Relaxed structures from a DFT study of Sc on Ta's site in LiTaO3 (R3c)

They can include metastable forms and reference structures, such as a clean host or a free molecule. Learned potentials proposed many of the starting structures, and made any amorphous part.

A periodic cell (Li16O48ScTa15), relaxed in r2SCAN with forces of up to 0.46 eV/Å left:
80
Lattice="5.1374 -8.8982 0 -5.1374 -8.8982 0 -5.1374 -2.9661 -9.201" pbc="T T T"
Li -2.618 -16.346 -9.127
Li -7.702 -16.175 -9.149
Li -5.148 -11.834 -9.142
Ta -2.595 -10.254 -8.666
Ta -5.28 -6.036 -8.622
Ta -5.105 -14.833 -8.464
Ta -7.712 -10.379 -8.418
O -5.197 -4.069 -7.784
O -1.355 -12.187 -7.654
O -4.164 -19.402 -7.479
O -4.135 -16.181 -7.509
O -1.706 -15.079 -7.527
O -6.774 -15.035 -7.523
O -4.443 -13.342 -7.479
O -6.625 -11.697 -7.511
O -4.05 -10.687 -7.499
O -1.916 -8.874 -7.515
O -7.012 -8.848 -7.484
O -4.152 -7.135 -7.516
Li -0.002 -8.919 -6.892
Li -5.108 -8.899 -6.836
Li -2.527 -13.464 -6.739
Li -7.474 -13.305 -6.707
Ta -2.573 -16.342 -6.156
Ta -5.066 -11.886 -6.158
Ta -2.551 -7.402 -6.18
Sc 0.015 -11.776 -6.029
O -3.325 -3.221 -5.25
O -3.582 -17.652 -5.195
O -3.208 -14.81 -5.182
O -6.078 -13.221 -5.217
O -3.455 -12.074 -5.162
O -5.722 -10.334 -5.237
O -0.807 -10.192 -5.165
O -3.583 -8.718 -5.243
O -6.06 -7.614 -5.194
O -0.926 -7.547 -5.193
O -3.222 -5.88 -5.239
O -1.014 -13.267 -5.079
Li -5.093 -14.809 -4.625
Li -7.656 -10.401 -4.638
Li -2.629 -10.365 -4.555
Li -5.121 -5.936 -4.601
Ta -2.476 -13.356 -3.854
Ta -5.12 -8.889 -3.882
Ta -0.066 -8.948 -3.925
Ta -2.606 -4.404 -3.92
O -1.654 -18.018 -2.967
O -1.924 -2.919 -2.953
O 0.922 -13.555 -2.899
O -4.212 -13.545 -2.875
O -4.107 -10.197 -2.909
O 0.967 -10.248 -2.937
O -4.483 -7.37 -2.902
O 0.66 -7.373 -2.906
O -1.579 -5.796 -2.922
O -1.588 -14.717 -2.821
O -1.934 -11.824 -2.813
O -1.648 -9.054 -2.835
Li -2.575 -16.362 -2.501
Li -5.155 -11.824 -2.396
Li -0.015 -11.868 -2.21
Li -2.59 -7.404 -2.182
Ta -0.058 -5.977 -1.72
Ta 0.032 -14.815 -1.572
Ta 2.528 -10.394 -1.634
Ta -2.537 -10.348 -1.55
O -0.935 -1.771 -0.799
O 1.949 -8.833 -0.659
O -0.941 -16.182 -0.58
O -0.638 -13.301 -0.603
O 1.555 -11.715 -0.629
O -0.903 -10.573 -0.578
O -3.196 -8.818 -0.591
O -0.969 -7.232 -0.601
O -3.47 -6.134 -0.604
O 1.644 -6.085 -0.562
O -0.7 -4.426 -0.616
O -3.587 -11.582 -0.478
Li -5.106 -8.907 -0.158

A periodic cell (Li16O48ScTa15, charge -1, atomic moments summing to 0.8 μB), relaxed in r2SCAN with forces of up to 0.21 eV/Å left:
80
Lattice="5.1374 -8.8982 0 -5.1374 -8.8982 0 -5.1374 -2.9661 -9.201" pbc="T T T"
Li -5.136 -11.857 -9.159
Li -0.005 -11.877 -9.19
Li -7.672 -7.414 -9.175
Li -2.59 -7.437 -9.146
Ta -5.154 -14.838 -8.497
Ta -7.732 -10.382 -8.483
Ta -2.562 -10.405 -8.478
Ta -5.109 -5.907 -8.484
O -4.24 -19.345 -7.594
O -1.647 -11.763 -7.559
O -4.411 -4.413 -7.603
O -4.121 -16.114 -7.474
O -6.785 -15.041 -7.498
O -1.614 -15.008 -7.499
O -4.529 -13.289 -7.506
O -6.743 -11.675 -7.467
O -4.237 -10.584 -7.518
O -1.923 -8.873 -7.497
O -7.037 -8.823 -7.531
O -4.124 -7.264 -7.516
Li -2.627 -13.361 -6.951
Li -5.12 -8.896 -6.872
Li -0.006 -8.86 -6.849
Li -2.585 -4.459 -6.84
Sc 0.04 -11.799 -6.323
Ta -2.531 -16.33 -6.204
Ta -5.134 -11.862 -6.182
Ta -2.572 -7.423 -6.18
O -3.544 -17.592 -5.2
O -3.118 -14.723 -5.235
O -6.137 -13.177 -5.198
O -3.482 -12.077 -5.213
O -5.778 -10.333 -5.203
O -3.562 -8.746 -5.201
O -6.038 -7.63 -5.208
O -0.911 -7.589 -5.216
O -3.204 -5.907 -5.206
O -0.925 -13.282 -5.103
O -0.654 -10.292 -5.102
O -3.527 -3.185 -5.08
Li -2.556 -10.393 -4.585
Li 2.551 -10.375 -4.535
Li -5.083 -6.008 -4.549
Li 0.008 -5.947 -4.529
Ta -5.138 -8.914 -3.857
Ta -0.035 -8.903 -3.909
Ta -2.58 -4.431 -3.894
Ta -2.641 -13.361 -3.823
Li 0.052 -11.824 -3.331
O -1.636 -18.015 -2.904
O 0.887 -13.576 -2.919
O -4.278 -13.512 -2.918
O -1.891 -11.808 -2.95
O -4.117 -10.224 -2.905
O 1.025 -10.183 -2.909
O -1.637 -9.065 -2.856
O -4.516 -7.37 -2.903
O 0.654 -7.311 -2.934
O -1.588 -5.784 -2.901
O -1.924 -2.934 -2.865
O -1.627 -14.655 -2.839
Li -2.588 -7.404 -2.246
Li 2.539 -7.44 -2.248
Li -0.017 -2.955 -2.212
Ta -0.012 -14.808 -1.565
Ta -2.533 -10.384 -1.576
Ta 2.544 -10.402 -1.563
Ta -0.026 -5.969 -1.574
O -3.549 -11.729 -0.653
O -1.003 -16.155 -0.611
O -3.207 -8.851 -0.615
O 1.903 -8.84 -0.639
O -1 -7.279 -0.6
O -3.474 -6.116 -0.641
O 1.631 -6.133 -0.61
O -0.636 -4.407 -0.617
O -0.918 -1.69 -0.624
O -0.662 -13.334 -0.534
O 1.6 -11.698 -0.535
O -0.94 -10.554 -0.546

A periodic cell (Li16O48ScTa15, charge -2), relaxed in r2SCAN with forces of up to 0.24 eV/Å left:
80
Lattice="5.1374 -8.8982 0 -5.1374 -8.8982 0 -5.1374 -2.9661 -9.201" pbc="T T T"
Li -5.141 -11.822 -9.162
Li -7.666 -7.428 -9.176
Li -2.597 -7.438 -9.171
Li 0.005 -11.863 -9.11
Ta -5.14 -14.83 -8.499
Ta -7.733 -10.377 -8.481
Ta -2.562 -10.402 -8.478
Ta -5.125 -5.91 -8.477
O -4.225 -19.398 -7.576
O -1.638 -11.753 -7.572
O -4.411 -4.431 -7.582
O -4.136 -16.139 -7.493
O -6.778 -15.035 -7.498
O -1.628 -15.02 -7.49
O -4.495 -13.298 -7.502
O -6.719 -11.688 -7.493
O -4.232 -10.581 -7.521
O -1.922 -8.865 -7.499
O -7.052 -8.83 -7.522
O -4.128 -7.268 -7.515
Li -2.572 -13.34 -6.878
Li -5.134 -8.896 -6.9
Li -0.011 -8.92 -6.83
Li -2.584 -4.424 -6.843
Ta -2.567 -16.315 -6.184
Ta -5.14 -11.866 -6.181
Sc -0.001 -11.862 -6.239
Ta -2.567 -7.416 -6.181
O -3.557 -17.628 -5.208
O -3.23 -14.785 -5.216
O -6.122 -13.198 -5.213
O -3.502 -12.057 -5.208
O -5.781 -10.329 -5.209
O -3.568 -8.737 -5.205
O -6.062 -7.614 -5.2
O -0.919 -7.599 -5.21
O -3.21 -5.894 -5.211
O -1.004 -13.22 -5.075
O -0.67 -10.293 -5.098
O -3.445 -3.164 -5.095
Li -2.566 -10.39 -4.588
Li 2.56 -10.381 -4.579
Li -5.12 -5.92 -4.584
Li -0.001 -5.928 -4.516
Ta -2.538 -13.363 -3.907
Ta -5.141 -8.896 -3.863
Ta -0.029 -8.919 -3.9
Ta -2.578 -4.411 -3.9
Li -0.016 -11.87 -3.4
O -1.641 -18.002 -2.9
O 0.915 -13.562 -2.91
O -4.228 -13.545 -2.919
O -1.935 -11.797 -2.916
O -4.132 -10.205 -2.901
O 1.019 -10.222 -2.914
O -1.637 -9.065 -2.851
O -4.5 -7.362 -2.91
O 0.658 -7.357 -2.926
O -1.562 -5.779 -2.922
O -1.893 -2.933 -2.862
O -1.602 -14.678 -2.847
Li -2.563 -7.379 -2.236
Li 2.543 -7.421 -2.231
Li 0.022 -2.978 -2.23
Ta -0.014 -14.805 -1.57
Ta -2.535 -10.389 -1.573
Ta 2.547 -10.41 -1.571
Ta 0 -5.93 -1.612
O -0.996 -16.158 -0.61
O -3.56 -11.721 -0.638
O -3.214 -8.847 -0.612
O 1.904 -8.848 -0.641
O -1.006 -7.243 -0.619
O -3.481 -6.116 -0.636
O 1.641 -6.143 -0.618
O -0.634 -4.4 -0.621
O -0.923 -1.682 -0.607
O -0.664 -13.329 -0.544
O 1.608 -11.706 -0.542
O -0.94 -10.548 -0.539

A periodic cell (Li16O48ScTa15, charge +1, atomic moments summing to 0.9 μB), relaxed in r2SCAN with forces of up to 0.52 eV/Å left:
80
Lattice="5.1374 -8.8982 0 -5.1374 -8.8982 0 -5.1374 -2.9661 -9.201" pbc="T T T"
Li -2.68 -16.325 -9.159
Li -5.12 -11.902 -9.139
Li -2.56 -7.434 -9.137
Ta -5.241 -6.194 -8.65
Ta -5.174 -14.827 -8.469
Ta -7.692 -10.377 -8.464
Ta -2.566 -10.368 -8.469
O -4.229 -19.324 -7.61
O -1.706 -15.084 -7.585
O -1.566 -11.68 -7.564
O -4.149 -16.122 -7.49
O -6.809 -15.008 -7.504
O -4.501 -13.275 -7.542
O -6.699 -11.689 -7.468
O -4.212 -10.572 -7.499
O -7.046 -8.847 -7.51
O -1.92 -8.809 -7.538
O -4.162 -7.275 -7.512
O -4.664 -4.583 -7.209
Li -2.581 -13.335 -7.068
Li -5.162 -17.676 -6.901
Li -5.134 -8.918 -6.81
Li -2.429 -4.427 -6.686
Ta -2.563 -16.316 -6.175
Ta -5.097 -11.868 -6.182
Sc 0.096 -11.548 -6.212
Ta -2.569 -7.419 -6.165
O -0.236 -13.669 -6.053
O -3.587 -17.617 -5.211
O -3.083 -14.704 -5.225
O -6.069 -13.184 -5.201
O -3.376 -12.103 -5.247
O -5.734 -10.353 -5.188
O -3.572 -8.729 -5.2
O -6.061 -7.658 -5.213
O -0.922 -7.594 -5.209
O -3.162 -5.886 -5.19
O -3.365 -3.153 -5.182
O -0.779 -10.224 -5.089
Li -0.08 -5.964 -4.594
Li -2.608 -10.379 -4.543
Li 2.597 -10.364 -4.533
Li -5.03 -6.117 -4.49
Ta -5.145 -8.912 -3.866
Ta -0.049 -8.942 -3.888
Ta -2.588 -4.366 -3.885
Ta -2.75 -13.328 -3.771
O -1.525 -14.589 -3.016
O 0.687 -7.319 -2.963
O -1.631 -18.007 -2.888
O 0.914 -13.52 -2.922
O -1.927 -11.817 -2.927
O -4.115 -10.222 -2.905
O 1.011 -10.194 -2.886
O -4.508 -7.348 -2.939
O -1.542 -5.765 -2.934
O -1.897 -2.898 -2.855
O -4.295 -13.461 -2.828
O -1.648 -9.049 -2.804
Li -2.527 -16.305 -2.263
Li -5.179 -11.767 -2.303
Li -2.614 -7.353 -2.314
Li -0.014 -11.84 -2.239
Ta 0.01 -14.8 -1.592
Ta -0.027 -6.103 -1.641
Ta 2.553 -10.373 -1.548
Ta -2.581 -10.346 -1.549
O -1.053 -16.103 -0.682
O -3.474 -6.148 -0.665
O -0.644 -13.286 -0.611
O -3.618 -11.685 -0.555
O 1.543 -11.69 -0.604
O -0.938 -10.591 -0.605
O 1.918 -8.829 -0.614
O -1.011 -7.338 -0.62
O 1.598 -6.108 -0.626
O -0.76 -4.505 -0.639
O -3.267 -8.892 -0.532
O -0.923 -1.699 -0.545
Li 5.047 -8.806 -0.007

A periodic cell (Li16O48ScTa15, charge +2), relaxed in r2SCAN with forces of up to 0.24 eV/Å left:
80
Lattice="5.1374 -8.8982 0 -5.1374 -8.8982 0 -5.1374 -2.9661 -9.201" pbc="T T T"
Li -5.113 -11.886 -9.132
Li -2.464 -7.5 -9.123
Ta -5.019 -6.138 -8.778
Ta -5.151 -14.793 -8.475
Ta -2.596 -10.364 -8.469
Ta -7.704 -10.344 -8.439
O -4.525 -13.232 -7.55
O -1.59 -11.681 -7.577
O -4.225 -19.289 -7.544
O -4.005 -16.026 -7.485
O -6.758 -15.03 -7.489
O -4.228 -10.559 -7.481
O -7.05 -8.761 -7.516
O -1.911 -8.817 -7.543
O -4.13 -7.274 -7.524
O -6.737 -11.663 -7.428
O -4.596 -4.594 -7.317
O -1.422 -14.7 -7.244
Li -5.165 -17.637 -6.962
Li -2.69 -13.161 -6.992
Li -5.132 -8.876 -6.852
Li -2.514 -4.458 -6.705
O -0.456 -14.002 -6.362
Sc 0.044 -11.609 -6.274
Ta -5.147 -11.857 -6.172
Ta -2.57 -7.437 -6.163
Ta -2.593 -16.362 -6.081
O -3.398 -12.135 -5.251
O -3.556 -17.654 -5.159
O -3.121 -14.748 -5.152
O -6.097 -13.183 -5.188
O -5.755 -10.353 -5.157
O -3.561 -8.746 -5.192
O -6.044 -7.646 -5.201
O -0.89 -7.63 -5.233
O -3.161 -5.914 -5.182
O -3.463 -3.212 -5.18
O -0.759 -10.285 -5.059
Li -2.619 -10.418 -4.609
Li -0.102 -5.968 -4.602
Li -5.013 -6.111 -4.469
Li -2.562 -1.545 -4.508
Ta -0.055 -8.96 -3.894
Ta -5.14 -8.907 -3.858
Ta -2.619 -4.384 -3.896
Ta -2.773 -13.326 -3.743
O -1.538 -14.579 -2.988
O -1.622 -17.996 -2.868
O 0.902 -13.543 -2.908
O -1.927 -11.803 -2.94
O -4.111 -10.217 -2.882
O 1.002 -10.19 -2.867
O -4.505 -7.347 -2.934
O 0.655 -7.33 -2.934
O -1.555 -5.748 -2.896
O -1.942 -2.884 -2.898
O -4.316 -13.442 -2.79
O -1.661 -9.001 -2.803
Li -5.232 -11.745 -2.474
Li -0.01 -11.854 -2.282
Li -2.632 -7.294 -2.312
Li 2.582 -7.419 -2.241
Ta -0.015 -14.821 -1.588
Ta -2.525 -10.275 -1.596
Ta -0.046 -6.096 -1.623
Ta 2.556 -10.367 -1.55
O -1.07 -16.116 -0.678
O -3.487 -6.192 -0.662
O -0.595 -13.3 -0.571
O -3.491 -11.76 -0.603
O 1.589 -11.694 -0.582
O -0.91 -10.59 -0.619
O 1.911 -8.833 -0.611
O -1.021 -7.323 -0.584
O 1.594 -6.1 -0.619
O -0.886 -1.736 -0.594
O -3.26 -8.93 -0.475
O -0.779 -4.485 -0.549
Li 2.425 -13.414 -0.121
Li 5.022 -8.844 -0.066

A periodic cell (Li38O114ScTa37, charge +2), relaxed in r2SCAN:
190
Lattice="7.706 10.3812 4.6005 12.8434 -1.483 -4.6005 -5.1374 11.8642 -4.6005" pbc="T T T"
O 8.618 11.739 -7.62
O 7.852 8.984 -7.377
Li 4.86 8.551 -6.923
Li 7.657 13.379 -6.943
Li 10.47 8.886 -6.68
O 6.63 9.334 -6.667
Ta 10.285 5.969 -6.187
Ta 2.6 10.363 -6.226
Ta 10.236 14.796 -6.21
Sc 8.063 10.736 -5.992
O 4.537 7.466 -5.264
O 6.891 9.014 -5.254
O 4.305 10.126 -5.317
O 12.194 3.007 -5.219
O 9.25 4.657 -5.242
O 6.783 5.724 -5.235
O 11.926 5.708 -5.227
O 9.674 7.509 -5.238
O 11.95 9.006 -5.202
O 1.613 9.07 -5.215
O -0.895 10.172 -5.234
O 9.7 10.241 -5.151
O 1.964 11.903 -5.243
O 12.222 11.907 -5.237
O 6.947 12.088 -5.172
O 4.145 13.51 -5.23
O 9.282 13.47 -5.223
O 11.913 14.625 -5.228
O 6.79 14.705 -5.204
O 9.615 16.333 -5.232
O 11.832 17.959 -5.224
Li 10.294 3.16 -4.566
Li 7.796 7.325 -4.565
Li 2.566 7.382 -4.61
Li 0.017 11.849 -4.57
Li 5.129 11.855 -4.63
Li 12.753 16.311 -4.581
Li 12.854 7.387 -4.546
Li 10.379 11.907 -4.47
Li 7.693 16.315 -4.54
Ta 10.116 0.273 -4.148
Ta 15.302 17.6 -4.038
Ta 7.703 4.437 -3.877
Ta 12.842 4.457 -3.878
Ta 0.026 8.893 -3.889
Ta 5.071 8.899 -3.871
Ta -2.545 13.339 -3.893
Ta 2.563 13.303 -3.917
Ta 7.68 13.34 -3.87
Ta 12.801 13.38 -3.943
Ta 10.221 17.747 -3.911
Ta 10.309 8.936 -3.84
O 6.162 7.614 -2.98
O 5.795 10.431 -2.963
O 16.296 13.16 -2.951
O 1.012 16.454 -2.96
O 13.69 17.455 -3.017
O 10.863 19.315 -2.963
O 8.707 -0.213 -2.937
O 5.804 1.541 -2.917
O 10.919 1.497 -2.913
O 3.575 3.131 -2.913
O 8.717 3.132 -2.938
O 13.844 3.11 -2.93
O 11.188 4.229 -2.943
O 6.058 4.253 -2.921
O 3.218 5.994 -2.928
O 8.347 5.991 -2.948
O 13.501 5.966 -2.922
O 11.318 7.545 -2.922
O 1.015 7.577 -2.911
O -1.628 8.707 -2.923
O 3.485 8.718 -2.917
O 8.639 8.713 -2.941
O 13.773 8.692 -2.904
O 0.662 10.441 -2.942
O 16.052 10.442 -2.915
O -1.561 12.012 -2.916
O 3.584 12.006 -2.936
O 8.715 12.029 -2.908
O 13.791 11.991 -2.944
O 0.94 13.134 -2.938
O 11.191 13.125 -2.935
O 3.253 14.847 -2.927
O 13.495 14.824 -2.904
O -1.906 14.883 -2.936
O 8.349 14.919 -2.922
O 6.116 16.482 -2.902
O 11.247 16.463 -2.917
O 16.407 16.521 -2.925
O 3.47 17.594 -2.924
O 8.595 17.603 -2.927
O 10.973 10.402 -2.807
O 6.07 13.191 -2.841
Li 7.721 1.492 -2.254
Li -0.016 5.93 -2.274
Li 5.149 5.943 -2.274
Li 10.272 5.933 -2.279
Li 15.412 5.938 -2.264
Li 7.707 10.374 -2.257
Li -0.004 14.811 -2.32
Li 10.24 14.826 -2.261
Li 7.704 19.279 -2.274
Li 12.825 10.336 -2.227
Li 2.553 10.396 -2.244
Li 5.177 14.834 -2.241
Li 15.438 14.846 -2.233
Ta 15.264 11.908 -1.697
Ta 2.596 16.212 -1.671
Ta 0.001 2.962 -1.567
Ta 5.143 2.97 -1.576
Ta 10.296 2.965 -1.56
Ta 2.557 7.389 -1.565
Ta 7.713 7.418 -1.594
Ta 12.825 7.41 -1.577
Ta 17.967 7.419 -1.575
Ta 0.019 11.842 -1.573
Ta 5.146 11.866 -1.605
Ta 10.283 11.87 -1.556
Ta 12.846 16.244 -1.578
Ta 7.709 16.301 -1.583
Ta 5.167 20.756 -1.578
O 1.663 2.76 -0.658
O 17.024 11.868 -0.655
O 1.859 17.782 -0.675
O 1.946 0.05 -0.631
O 4.156 1.637 -0.626
O 6.799 2.759 -0.621
O 4.495 4.5 -0.622
O 9.612 4.501 -0.63
O 1.572 6.075 -0.616
O 6.689 6.115 -0.648
O 11.831 6.09 -0.606
O 4.218 7.213 -0.625
O 9.349 7.217 -0.63
O 14.492 7.181 -0.645
O 1.946 8.943 -0.611
O 12.228 8.948 -0.604
O 7.07 8.952 -0.637
O 9.276 10.546 -0.599
O 4.164 10.561 -0.578
O 14.437 10.557 -0.618
O 1.685 11.664 -0.634
O 6.765 11.652 -0.587
O 11.93 11.68 -0.587
O 4.501 13.363 -0.583
O 9.624 13.399 -0.602
O 14.74 13.412 -0.644
O 1.565 14.975 -0.641
O 6.683 15.006 -0.611
O 11.826 14.966 -0.612
O 4.202 16.113 -0.629
O 9.349 16.101 -0.61
O 7.083 17.86 -0.621
O 1.658 20.54 -0.634
O 17.419 8.924 -0.481
O 19.569 10.528 -0.518
O 4.123 19.503 -0.519
Li 2.577 4.431 0.021
Li 7.685 4.465 -0.039
Li 15.402 8.841 0.037
Li 5.156 8.898 0.043
Li 10.296 8.891 0.029
Li 2.585 13.341 -0.048
Li 7.691 13.352 0.03
Li 5.173 17.812 0.04
Li 12.83 13.353 0.075
Ta 5.122 5.932 0.721
Ta 10.265 5.918 0.716
Ta 2.551 10.38 0.721
Ta 7.727 10.359 0.721
Ta 12.855 10.4 0.727
Ta 10.262 14.827 0.738
Ta 5.129 14.853 0.725
Li 5.139 11.86 1.537
O 3.487 5.723 1.683
O 5.769 7.463 1.685
O 10.896 7.455 1.697
O 8.713 9.047 1.698
O 3.576 9.091 1.718
O 13.882 9.08 1.679
O 6.062 10.156 1.674
O 11.212 10.166 1.69
O 8.321 11.894 1.708
O 6.13 13.522 1.685
O 8.616 14.615 1.695
O 5.767 16.383 1.673
Li 7.685 7.419 2.2
Li 10.27 11.873 2.338
Li 7.764 10.382 4.396

A periodic cell (Li38O114ScTa37, charge +2), relaxed in r2SCAN with forces of up to 0.11 eV/Å left:
190
Lattice="7.706 10.3812 4.6005 12.8434 -1.483 -4.6005 -5.1374 11.8642 -4.6005" pbc="T T T"
O 6.107 10.532 -7.56
O 8.616 11.774 -7.603
O 8.265 8.746 -7.335
Li 5.003 9.054 -6.985
Li 7.673 13.414 -6.886
Li 10.331 8.888 -6.712
O 7.272 8.235 -6.39
Sc 7.749 10.633 -6.272
Ta 10.259 5.917 -6.176
Ta 2.552 10.363 -6.201
Ta 10.241 14.801 -6.179
O 4.302 10.113 -5.276
O 12.177 3.002 -5.191
O 9.253 4.599 -5.221
O 6.788 5.712 -5.222
O 11.917 5.691 -5.232
O 9.668 7.429 -5.187
O 4.571 7.504 -5.188
O 1.607 9.062 -5.183
O 11.845 9.053 -5.206
O 9.382 10.143 -5.177
O -0.909 10.175 -5.23
O 1.93 11.897 -5.207
O 12.201 11.916 -5.18
O 4.123 13.507 -5.202
O 9.26 13.496 -5.206
O 11.906 14.588 -5.234
O 6.771 14.684 -5.187
O 9.659 16.345 -5.184
O 11.873 17.959 -5.206
O 6.962 12.017 -5.144
Li 12.692 16.233 -4.707
Li 2.498 7.36 -4.57
Li 5.125 11.851 -4.576
Li 10.258 2.957 -4.539
Li 7.834 7.213 -4.47
Li 12.79 7.416 -4.537
Li -0.004 11.847 -4.536
Li 10.259 11.851 -4.548
Li 7.713 16.31 -4.543
Ta 15.54 17.597 -4.215
Ta 7.695 4.415 -3.865
Ta -0.011 8.894 -3.863
Ta 10.229 8.976 -3.89
Ta 2.541 13.298 -3.898
Ta 7.659 13.313 -3.881
Ta -2.554 13.351 -3.892
Ta 12.835 13.364 -3.864
Ta 10.243 17.829 -3.919
Ta 10.273 0.01 -3.846
Ta 12.794 4.45 -3.844
Ta 4.92 8.904 -3.773
O 6.137 7.647 -2.998
O 5.779 10.42 -2.975
O 16.395 16.444 -2.953
O 10.89 19.373 -2.953
O 8.62 -0.19 -2.896
O 5.783 1.54 -2.913
O 10.911 1.555 -2.904
O 8.694 3.121 -2.899
O 13.823 3.128 -2.896
O 3.563 3.152 -2.91
O 6.043 4.244 -2.905
O 11.156 4.258 -2.9
O 3.19 6.027 -2.933
O 8.319 5.985 -2.935
O 13.47 5.971 -2.906
O 0.977 7.57 -2.887
O 11.286 7.594 -2.903
O -1.662 8.686 -2.922
O 8.592 8.696 -2.928
O 13.769 8.703 -2.884
O 0.621 10.44 -2.915
O 16.042 10.435 -2.912
O 10.927 10.452 -2.88
O -1.588 12.029 -2.894
O 3.56 12.005 -2.92
O 8.715 12.053 -2.886
O 13.84 12.05 -2.911
O 0.912 13.147 -2.909
O 11.208 13.183 -2.879
O 16.316 13.152 -2.908
O 3.229 14.85 -2.915
O -1.925 14.891 -2.936
O 8.337 14.912 -2.924
O 13.488 14.965 -2.94
O 1.002 16.472 -2.944
O 6.123 16.498 -2.889
O 11.402 16.595 -2.918
O 3.468 17.599 -2.904
O 8.647 17.593 -2.911
O 3.369 8.769 -2.838
O 6.046 13.166 -2.848
O 14.001 17.942 -2.666
Li 7.708 1.492 -2.261
Li 5.122 5.946 -2.269
Li 15.388 5.941 -2.275
Li 10.244 5.963 -2.274
Li 7.687 10.395 -2.275
Li 12.839 10.397 -2.278
Li -0.031 14.839 -2.257
Li 10.234 14.855 -2.289
Li 7.687 19.245 -2.25
Li -0.058 5.935 -2.244
Li 2.488 10.44 -2.167
Li 5.172 14.826 -2.248
Li 15.398 14.838 -2.247
Ta 2.593 16.204 -1.663
Ta -0.017 2.971 -1.556
Ta 5.13 2.974 -1.567
Ta 7.681 7.432 -1.586
Ta 12.786 7.428 -1.595
Ta 17.984 7.425 -1.573
Ta -0.017 11.868 -1.556
Ta 5.119 11.868 -1.574
Ta 10.269 11.882 -1.559
Ta 15.426 11.884 -1.581
Ta 7.717 16.28 -1.593
Ta 10.27 2.97 -1.539
Ta 2.488 7.367 -1.506
Ta 12.813 16.258 -1.515
O 1.661 2.752 -0.664
O 6.652 6.112 -0.657
O 1.889 -0.008 -0.569
O 4.126 1.622 -0.637
O 6.774 2.755 -0.603
O 4.467 4.491 -0.61
O 9.595 4.506 -0.601
O 1.548 6.036 -0.579
O 11.82 6.096 -0.598
O 4.183 7.21 -0.625
O 9.312 7.212 -0.617
O 14.491 7.191 -0.635
O 1.886 8.915 -0.56
O 7.048 8.945 -0.601
O 12.196 8.947 -0.581
O 17.343 8.945 -0.618
O 4.12 10.529 -0.616
O 14.411 10.537 -0.609
O 9.272 10.551 -0.607
O 19.523 10.554 -0.626
O 1.644 11.64 -0.619
O 6.771 11.639 -0.625
O 11.924 11.666 -0.592
O 17.048 11.667 -0.618
O 4.467 13.377 -0.6
O 9.631 13.41 -0.582
O 14.741 13.391 -0.608
O 1.555 14.992 -0.619
O 6.685 14.997 -0.612
O 11.851 14.993 -0.576
O 4.195 16.109 -0.625
O 9.377 16.091 -0.637
O 1.806 17.778 -0.621
O 7.112 17.856 -0.626
O 4.221 19.39 -0.628
O 1.685 20.523 -0.601
Li 7.666 4.469 -0.038
Li 10.257 8.892 -0.016
Li 15.423 8.885 0
Li 20.473 8.947 -0.043
Li 7.682 13.34 0.028
Li 5.27 17.708 0.037
Li 2.549 4.417 0.065
Li 5.121 8.893 0.052
Li 2.543 13.331 0.056
Li 12.83 13.333 0.084
Ta 5.099 5.929 0.723
Ta 10.267 5.928 0.723
Ta 2.562 10.377 0.744
Ta 7.706 10.405 0.722
Ta 12.893 10.403 0.692
Ta 5.126 14.817 0.729
Ta 10.221 14.84 0.764
O 3.475 5.733 1.699
O 5.768 7.466 1.664
O 10.898 7.48 1.672
O 3.586 9.064 1.702
O 8.72 9.074 1.683
O 13.838 9.065 1.72
O 6.078 10.176 1.708
O 11.201 10.222 1.698
O 8.341 11.937 1.671
O 6.131 13.509 1.681
O 8.592 14.664 1.703
O 5.769 16.362 1.661
Li 7.688 7.45 1.964
Li 10.259 11.947 2.315
Li 5.133 11.865 2.36
Ta 10.355 8.993 2.944

A periodic cell (Li16O48ScTa15, charge +1, atomic moments summing to 0.9 μB), relaxed in r2SCAN with forces of up to 0.64 eV/Å left:
80
Lattice="5.1374 -8.8982 0 -5.1374 -8.8982 0 -5.1374 -2.9661 -9.201" pbc="T T T"
Li -2.682 -16.33 -9.166
Li -5.122 -11.901 -9.137
Li -2.56 -7.435 -9.144
Ta -5.235 -6.186 -8.639
Ta -5.176 -14.827 -8.471
Ta -7.697 -10.373 -8.463
Ta -2.567 -10.372 -8.468
O -4.23 -19.314 -7.6
O -1.696 -15.058 -7.568
O -1.567 -11.689 -7.566
O -4.144 -16.116 -7.489
O -6.81 -15.014 -7.507
O -4.509 -13.273 -7.543
O -6.707 -11.684 -7.463
O -4.212 -10.572 -7.498
O -7.049 -8.835 -7.514
O -1.918 -8.815 -7.535
O -4.164 -7.278 -7.507
O -4.59 -4.564 -7.251
Li -2.59 -13.329 -7.086
Li -5.158 -17.675 -6.898
Li -5.138 -8.92 -6.814
Li -2.457 -4.43 -6.705
Ta -2.564 -16.312 -6.171
Ta -5.103 -11.869 -6.181
Sc 0.087 -11.554 -6.22
Ta -2.568 -7.425 -6.166
O -0.169 -13.692 -6.095
O -3.585 -17.611 -5.205
O -3.085 -14.704 -5.218
O -6.071 -13.185 -5.196
O -3.383 -12.101 -5.244
O -5.74 -10.35 -5.191
O -3.571 -8.732 -5.198
O -6.06 -7.653 -5.213
O -0.921 -7.598 -5.209
O -3.155 -5.892 -5.186
O -3.376 -3.154 -5.177
O -0.775 -10.23 -5.086
Li -0.09 -5.966 -4.584
Li -2.607 -10.381 -4.542
Li 2.59 -10.363 -4.531
Li -5.017 -6.12 -4.509
Ta -5.147 -8.913 -3.867
Ta -0.049 -8.943 -3.885
Ta -2.589 -4.366 -3.885
Ta -2.754 -13.327 -3.77
O -1.534 -14.588 -3.006
O 0.683 -7.318 -2.958
O -1.635 -18.007 -2.89
O 0.911 -13.522 -2.925
O -1.93 -11.815 -2.928
O -4.119 -10.221 -2.902
O 1.011 -10.194 -2.885
O -4.51 -7.35 -2.938
O -1.544 -5.763 -2.927
O -1.897 -2.9 -2.854
O -4.299 -13.46 -2.822
O -1.65 -9.049 -2.805
Li -2.532 -16.304 -2.263
Li -2.615 -7.35 -2.317
Li -0.045 -2.87 -2.282
Li -0.016 -11.842 -2.247
Ta 0.008 -14.804 -1.595
Ta -0.031 -6.102 -1.635
Ta 2.553 -10.373 -1.548
Ta -2.583 -10.344 -1.548
O -1.053 -16.106 -0.679
O -3.477 -6.15 -0.665
O -0.643 -13.288 -0.61
O -3.617 -11.688 -0.56
O 1.545 -11.691 -0.601
O -0.94 -10.592 -0.605
O 1.916 -8.831 -0.612
O -1.011 -7.336 -0.615
O 1.6 -6.11 -0.623
O -0.754 -4.499 -0.63
O -0.922 -1.7 -0.55
O -3.269 -8.893 -0.527
Li 5.043 -8.818 -0.007
